Formula, Symmetry, Theory, Result, experiment
orthorhombic RhLuGe, Pnma, DFT-PBEsol, cell volume per atom 17.4 Å3/atom, volume = 17.73 Å³/atom (diffraction)
orthorhombic CoK₂As₂, Cmcm, r2SCAN+rVV10, magnetic moment per atom 0.00 μB per atom, -